Simulation summary

Br2CsFPb (P4/mmm, no. 123), -2.25% uniaxial deformation along [110], cell otherwise fixed
functional: DFT (LDA)
mean electron effective mass: 0.19 m_e

Ag3Sb (Pmm2), +1.5% biaxial strain in the (001) plane, other dimensions held
functional: PET-OMAD-S (machine-learned potential)
energy relative to the unstrained cell: 4.724 meV/atom
mean in-plane stress, positive in tension: 2.559 GPa

CdI2-type hafnium(IV) selenide
functional: PET-OMAD-S+D3(BJ) (machine-learned potential)
lowest optical phonon at the zone centre (negative if imaginary): 105.7 cm⁻¹

rutile (titania)
functional: DFT (LDA)
static dielectric constant: 179
experiment: static permittivity 114 (rutile)

CO4Sn (C2, no. 5)
functional: DFT-PBEsol
density: 5.013 g/cm³
mean distance to the nearest neighbour: 1.640 Å
lattice constant a: 6.987 Å
lattice constant b: 4.226 Å
lattice constant c: 8.741 Å
β of the conventional cell: 91.36 °

AlInN3Y (P3m1, no. 156)
functional: optB88-vdW
elastic constant C33: 361.2 GPa
elastic constant C44: 72.85 GPa

TlBr, sheet
functional: DFT-PBE
lowest optical phonon at the zone centre (negative if imaginary): 22.68 cm⁻¹

Au2Th (P6/mmm, no. 191), pressurized to 1.5 GPa
functional: AM05
density of states within about 0.2 eV of the Fermi level: 0.588 states/eV per atom
mean Fermi velocity: 5.052 10⁵ m/s

cuprous bromide-IV (P4/nmm, no. 129), +2.25% (001) biaxial strain
functional: r2SCAN+D3(BJ)
energy relative to the unstrained cell: 2.463 meV/atom
mean in-plane stress, positive in tension: 0.898 GPa

Bi2FeO6Sc (R3, no. 146), +2.4% uniaxial deformation along [0001], cell otherwise fixed
functional: DFT-PBEsol
largest spin moment on one atom: 3.940 μB
energy relative to the unstrained cell: 2.618 meV/atom
uniaxial stress, positive in tension: 3.070 GPa

YMn2Ge2C (P4/mmm), +0.75% shear strain between [100] and [001]
functional: MACE-MPA-0 (machine-learned potential)
energy relative to the unstrained cell: 0.162 meV/atom
shear stress: 0.488 GPa

manganese nickel nitride (Pm-3m, no. 221)
functional: DFT-PBEsol
volume: 10 Å³/atom
experiment: volume 11.74 Å³/atom (diffraction)

AlAsGaN (P3m1, no. 156), under +1.5% shear between [0001] and [1-100]
functional: PET-OMAD-S (machine-learned potential)
energy relative to the unstrained cell: 0.453 meV/atom
shear stress: 0.571 GPa

HfNb2Si4Ta (Pmm2, no. 25)
functional: SCAN
remark: doubtful: it includes the strain energy of another functional's geometry
formation energy: -0.3 eV/atom

ZrMn6Al3As3 (P-6m2), +4.5% biaxial strain in the (0001) plane
functional: SCAN
net magnetic moment: 1.1 μB/atom

AlGaNP (Pm, no. 6), under +2.25% shear between [001] and [100]
functional: PET-OMat-S (machine-learned potential)
remark: without LO-TO splitting
highest zone-center phonon frequency: 671 cm-1

bismuth fluoride (Pnma, no. 62)
functional: B3LYP
calculated band gap: 7.0 eV

CaNb2O6Sr (P4/mmm, no. 123)
functional: DFT-PBEsol
bulk modulus: 191 GPa

ordered Zr0.25Hf0.75O2 (Cm, no. 8)
functional: PW91
remark: doubtful: it includes the strain energy of another functional's geometry
formation energy: -3.6 eV/atom

GeHf2O6 (I4/mmm, no. 139), pressurized to 8 GPa
functional: DFT-PBEsol
lattice constant a: 3.480 Å
lattice constant c: 14.79 Å
density: 9.746 g/cm³
mean distance to the nearest neighbour: 2.120 Å
mean distance from the Ge site to its 8 nearest neighbours: 2.098 Å

HfNiRu2Si4 (Pm, no. 6)
functional: DFT-r2SCAN
remark: doubtful: it includes the strain energy of another functional's geometry
formation energy: -0.5 eV/atom

Mg2Zn2OF6 (Pmmn)
functional: SevenNet-l3i5 (machine-learned potential)
formation energy: -2.7 eV/atom

Al3Pt2Ti (P-3m1, no. 164)
functional: MACE-MPA-0 (machine-learned potential)
remark: without LO-TO splitting
highest zone-center phonon frequency: 295 cm-1

CdGe2O7Sn (C2, no. 5), +1% uniaxial strain parallel to [100]
functional: DFT-r2SCAN
mean electron effective mass: 0.27 m_e